First-principles data

## hexagonal Co1 In1 Ni2 Sb1 (#187), Hg(In), 1 in 6
DFT (PBEsol) results
energy of substitution: 0.90 eV

## m-LaNbO4, Fe(Nb), 1 in 4
vdW-DF2 results
remark: doubtful: it includes the strain energy of another functional's geometry
energy of substitution: 7.08 eV

## orthorhombic Ir3 La1 Mg3 Y2 (#38), (010) facet, 12.5 Å film
vdW-DF-C09 results
workfunction: 2.55 eV

## tetragonal Ge1 O6 Sc1 Ta1 (#102), (100) facet, 7.0 Å film
r²SCAN+D3(BJ) results
electron affinity (EA): 4.63 eV

## tetragonal ZrO2
HSE06 hybrid DFT results
V/N: 11.2 Å³/atom
experiment: volume = 11.16 Å³/atom (diffraction)

## monoclinic Ba1 N3 W1 (#12)
HSE06 hybrid DFT results
calculated VBM–CBM gap: 2.12 eV

## β-cristobalite SiO2 (I-42d)
HISS results
calculated widest DOS gap near the Fermi level EF: 8.539 eV
calculated electronic gap between occupied and empty levels: 8.539 eV
experiment: SiO2 (phase not stated): band gap = 9.0 eV (300 K)

## tetragonal Ag1 Rh2 Sc3 (#123), (110) facet, 9.0 Å film
DFT (PBEsol) results
surface energy: 1.50 J m-2

## tetragonal F5 Mn1 Rb2 (#123), Ti(Mn), 1 in 4
PBEsol+SOC results
remark: doubtful: the moment doesn't fit the electron count, so bands are partly filled on this k-mesh
net magnetic moment of the simulation cell (spin only): 4.805 Bohr magnetons
largest atomic spin magnetic moment: 4.301 Bohr magnetons
maximum absolute local orbital moment: 0.096 Bohr magnetons

## HfNbN2 (P-6m2), Ta substituting for Nb (site 1 of 2), 1 in 12
MS0 results
average DOS within approximately ±0.4 eV of the Fermi level: 0.286 states/eV per atom

## rhombohedral Rh3 Sc1 Si7 (#167), Zn(Si) (9-fold site), 1 in 28
r2SCAN meta-GGA results
average DOS within approximately ±0.4 eV of the Fermi level: 0.136 states/eV per atom

## orthorhombic Cd3 Sc6 Si1 Zn2 (#38)
r²SCAN+D3(BJ) results
average DOS within approximately ±0.4 eV of the Fermi level: 0.689 states/eV per atom
alloy formation enthalpy from the Cmmm parent compounds Sc6Zn5Si and Sc6Cd5Si: 20.27 meV/atom

## NaCN phase III, O(N), 1 in 16
r2SCAN meta-GGA results
net magnetic moment of the simulation cell (spin only): 1 Bohr magnetons
largest atomic spin magnetic moment: 0.203 Bohr magnetons

## triclinic In2 Te3 (#1), Zn(In) (4-fold site), 1 in 14
HSE06+D3(BJ) results
calculated widest DOS gap near the Fermi level EF: 0.727 eV
calculated electronic gap between occupied and empty levels: 0.000 eV
experiment: undoped In2 Te3 (sphalerite, high-temperature, F-43m): band gap = 1.0 eV (298 K, approximate)

## monoclinic Ag1 O2 Rb1 (#15), (100) facet, 13.1 Å film
r2SCAN meta-GGA results
electron affinity (EA): 4.09 eV

## rhombohedral Ba1 O6 Pb1 Zr2 (#146)
DFT-LDA results
electron band mass: 1.28 m_e

## Sr3Au2 (R-3), Ag substituting for Au, 1 in 12
optB88-vdW results
remark: doubtful: it includes the strain energy of another functional's geometry
energy of substitution: 1.11 eV

## tetragonal Ru1 Sn2 (#140), Au(Sn), 1 in 16
BEEF-vdW results
average DOS within approximately ±0.4 eV of the Fermi level: 0.656 states/eV per atom

## zinc-blende InAs, B(In), 1 in 16
r²SCAN0 results
calculated widest DOS gap near the Fermi level EF: 1.355 eV
calculated electronic gap between occupied and empty levels: 1.355 eV
experiment: undoped InAs (F-43m): band gap = 0.35 eV (bulk)

## trigonal As2 Ca2 Sr1 (#164), Lu(Ca), 1 in 12
r2SCAN meta-GGA results
cell length a: 4.786 angstrom
c-axis lattice parameter: 7.644 angstrom
mean dopant–neighbour distance over the 4 closest atoms: 2.803 angstrom
volume change per atom: -0.924 %

## trigonal Al2 In1 (#164), (11-20) facet, 7.5 Å film
WC results
workfunction: 3.90 eV

## tetragonal Au1 Bi1 Pd14 (#123), neutral H(i), 32-atom cell, from the pure elements
HSE06 hybrid DFT results
remark: doubtful: it includes the strain energy of another functional's geometry
E_form: -0.36 eV

## ZrCoSi (P21/m)
r2SCAN meta-GGA results
average DOS within approximately ±0.4 eV of the Fermi level: 0.646 states/eV per atom

## tetragonal Al2 Rh1 Zr1 (#123), neutral V(Al), 32-atom cell
r2SCAN meta-GGA results
average DOS within approximately ±0.4 eV of the Fermi level: 0.576 states/eV per atom

## monoclinic Mn1 Se4 Sn1 (#12), neutral V(Se) (next to 2 Mn and 1 Sn), 36-atom cell
HSE06 hybrid DFT results
net magnetic moment of the simulation cell (spin only): 19.98 Bohr magnetons
largest atomic spin magnetic moment: 4.061 Bohr magnetons

## PbCdSnTe3 (Imm2)
DFT (PBEsol) results
remark: without LO-TO splitting
ω_max(Γ): 117 1/cm

## Hf2Pt2S3Se5 (P3m1), Zr substituting for Hf (site 2 of 2), 1 in 8
HISS results
calculated widest DOS gap near the Fermi level EF: 0.868 eV
calculated electronic gap between occupied and empty levels: 0.868 eV

## Nb2Co3Zn2 (R-3m), (0001) surface, 12.6 Å film
MACE-MPA-0 (machine-learned potential) results
surface energy: 1.24 J m-2

## rhombohedral Co4 Cu1 Pt2 (#166)
DFT (PBEsol) results
bulk modulus B0: 233 GPa

## HfO2 (Pca21), (110) surface, 7.2 Å film
HSE06 hybrid DFT results
valence band maximum below the vacuum level: 6.73 eV

## CaMg2S3 (P-3m1)
PET-MAD-S 1.6 (machine-learned potential) results
elastic stiffness coefficient c44: 51.37 GPa
νH: 0.227
polycrystalline longitudinal elastic wave velocity vl: 7.228 km s⁻¹
aggregate shear-wave velocity VS: 4.293 km s⁻¹
Debye temperature (elastic): 527.0 K

## hexagonal Ni1 P1 Y1 (#194), neutral Y(Ni), 36-atom cell
SOGGA11 results
remark: doubtful: the average over energy may be far from the value at the Fermi level itself, and can even change the other way
average DOS within approximately ±0.4 eV of the Fermi level: 0.491 states/eV per atom